[PBEsol] Al1 Cu1 (P4/mmm), silver replacing copper, under +1.5% of biaxial strain in the (001) plane, 1 in 16: a-axis lattice constant = 2.860 Å, cell length c = 3.239 Å, ⟨dNN⟩ (dopant site, 14-fold coordination) = 2.801 Å, ΔV/V (per-atom volumes) = 2.194 %
[PBEsol] Ge3 Si1 (C2/m): a-axis lattice constant = 13.17 Å, length of lattice vector b = 3.979 Å, cell length c = 6.874 Å, conventional-cell β = 100.1 degrees
[PBE] Ir1 O4 W1 (Cmmm): a-axis lattice constant = 6.604 Å, length of lattice vector b = 6.757 Å, cell length c = 3.049 Å
[PBE] HfZr3O8 (P-4m2), Ta substituting for Hf, 1 in 4: a-axis lattice constant = 3.613 Å, cell length c = 10.51 Å, ⟨dNN⟩ (dopant site, 4-fold coordination) = 1.987 Å, ΔV/V (per-atom volumes) = -0.175 %
[PBE+D3(BJ)] Mo4 S3 Se5 (Pm): a-axis lattice constant = 5.582 Å, length of lattice vector b = 3.226 Å, cell length c = 12.55 Å, conventional-cell β = 90.45 degrees
[r2SCAN] Mg5 Se7 Zn2 (Immm): a-axis lattice constant = 3.837 Å, length of lattice vector b = 5.428 Å, cell length c = 26.83 Å, crystallographic density Dx = 4.786 g/cm³, average nearest-neighbor distance = 2.697 Å, mean bond length at the Zn site for 6-fold coordination = 2.695 Å
[PBEsol] Ir1 La1 P1 (I41md): a-axis lattice constant = 4.118 Å, cell length c = 14.21 Å [experiment: a = 4.149, c = 14.278 Å (X-ray diffraction)]
[PBE+D3(BJ)] Mo1 Nb1 S4 (P-6m2): a-axis lattice constant = 3.224 Å, cell length c = 11.95 Å